[rVV10] MgAg2 intermetallic (space group Fd-3m): Poisson's ratio (Hill average) = 0.363, longitudinal speed of sound in a polycrystal = 3.870 km/s, transverse speed of sound in a polycrystal = 1.795 km/s, elastic Debye temperature = 221.2 K
[DFT-PBEsol] B2 IrAl: Poisson's ratio (Hill average) = 0.323, longitudinal speed of sound in a polycrystal = 5.308 km/s, transverse speed of sound in a polycrystal = 2.716 km/s, elastic Debye temperature = 381.6 K
[DFT-PBEsol] cubic perovskite CsCaF3 (space group Pm-3m): Poisson's ratio (Hill average) = 0.269, longitudinal speed of sound in a polycrystal = 4.702 km/s, transverse speed of sound in a polycrystal = 2.642 km/s, elastic Debye temperature = 332.9 K
[DFT-PBEsol] zinc-blende ScN: Poisson's ratio (Hill average) = 0.365, longitudinal speed of sound in a polycrystal = 7.769 km/s, transverse speed of sound in a polycrystal = 3.583 km/s, elastic Debye temperature = 496.4 K; vs expt.: ScN (Fm-3m): Debye temperature = 721 K
[EAM (force field)] face-centered cubic Cu: Poisson's ratio (Hill average) = 0.344, longitudinal speed of sound in a polycrystal = 4.753 km/s, transverse speed of sound in a polycrystal = 2.317 km/s, elastic Debye temperature = 340.3 K; vs expt.: Poisson's ratio = 0.35 (298 K), longitudinal speed of sound = 4.7 km/s (polycrystal, 293 K), transverse speed of sound = 2.27 km/s (298 K), Debye temperature = 310 K (fcc, X-ray diffraction)
[DFT-r2SCAN] Ga4Sb3P (space group P-43m): Poisson's ratio (Hill average) = 0.236, Vickers hardness (empirical estimate) = 5.932 GPa, longitudinal speed of sound in a polycrystal = 4.631 km/s, transverse speed of sound in a polycrystal = 2.723 km/s, elastic Debye temperature = 301.6 K
[DFT-PBEsol] lead chloride (PbCl2) (space group Fm-3m): Poisson's ratio (Hill average) = 0.367, longitudinal speed of sound in a polycrystal = 3.299 km/s, transverse speed of sound in a polycrystal = 1.513 km/s, elastic Debye temperature = 167.9 K; vs expt.: PbCl2 (orthorhombic, Pnma): Poisson's ratio = 0.342 (single crystal, 298 K, isotropic Hill average from single-crystal elastic constants, Brillouin scattering), longitudinal speed of sound = 2.698 km/s (single crystal, 298 K, isotropic Hill average from single-crystal elastic constants, Brillouin scattering), transverse speed of sound = 1.323 km/s (298 K, isotropic Hill average from single-crystal constants, Brillouin scattering elastic constants), Debye temperature = 148.7 K (single crystal, 298 K, from elastic constants, isotropic Hill average from single-crystal elastic constants, Brillouin scattering)
[DFT-r2SCAN] cubic Laves phase LaAl2 (space group Fd-3m): Poisson's ratio (Hill average) = 0.216, longitudinal speed of sound in a polycrystal = 5.348 km/s, transverse speed of sound in a polycrystal = 3.220 km/s, elastic Debye temperature = 376.1 K; vs expt.: Debye temperature = 352 K (calorimetric, low-temperature heat capacity)
[optB86b-vdW] cubic CdSe (space group F-43m): Poisson's ratio (Hill average) = 0.374, longitudinal speed of sound in a polycrystal = 3.507 km/s, transverse speed of sound in a polycrystal = 1.574 km/s, elastic Debye temperature = 171.9 K; vs expt.: CdSe (P63mc): Poisson's ratio = 0.37, longitudinal speed of sound = 3.68 km/s (polycrystal, 295 K, ultrasonic pulse-echo), Debye temperature = 180 K; CdSe (hexagonal, class 6mm, P63mc): transverse speed of sound = 1.54 km/s (piezoelectrically stiffened shear mode v4D)
[DFT-PBE] ruthenium rhodium nitride (Ru3RhN) (space group Pm-3m): Poisson's ratio (Hill average) = 0.290, longitudinal speed of sound in a polycrystal = 6.524 km/s, transverse speed of sound in a polycrystal = 3.545 km/s, elastic Debye temperature = 503.3 K
[DFT-PBE] GeSb (space group Fm-3m): Poisson's ratio (Hill average) = 0.283, longitudinal speed of sound in a polycrystal = 3.927 km/s, transverse speed of sound in a polycrystal = 2.159 km/s, elastic Debye temperature = 244.8 K
[DFT-r2SCAN] cubic AlP: Poisson's ratio (Hill average) = 0.260, Vickers hardness (empirical estimate) = 7.854 GPa, longitudinal speed of sound in a polycrystal = 8.261 km/s, transverse speed of sound in a polycrystal = 4.706 km/s, elastic Debye temperature = 569.1 K; vs expt.: Knoop hardness = 500 kgf/mm² (zincblende, 300 K), Debye temperature = 687 K (300 K)
[DFT-r2SCAN] Cu3Au-type PtCu3: Poisson's ratio (Hill average) = 0.357, longitudinal speed of sound in a polycrystal = 4.574 km/s, transverse speed of sound in a polycrystal = 2.156 km/s, elastic Debye temperature = 310.8 K
[DFT-PBE] rock-salt HfC (space group Fm-3m): Poisson's ratio (Hill average) = 0.194, longitudinal speed of sound in a polycrystal = 6.216 km/s, transverse speed of sound in a polycrystal = 3.829 km/s, elastic Debye temperature = 541.3 K; vs expt.: Poisson's ratio = 0.166 (polycrystal, 95% dense, 298 K), Debye temperature = 461 K (NaCl type, 298 K, diffraction, X-ray Debye-Waller factors)
[DFT-r2SCAN] antiperovskite Sc3AlC: Poisson's ratio (Hill average) = 0.167, longitudinal speed of sound in a polycrystal = 8.454 km/s, transverse speed of sound in a polycrystal = 5.344 km/s, elastic Debye temperature = 663.8 K
[r²SCAN+D3(BJ)] Al4Sb3P (space group P-43m): Poisson's ratio (Hill average) = 0.263, Vickers hardness (empirical estimate) = 5.495 GPa, longitudinal speed of sound in a polycrystal = 5.365 km/s, transverse speed of sound in a polycrystal = 3.044 km/s, elastic Debye temperature = 337.4 K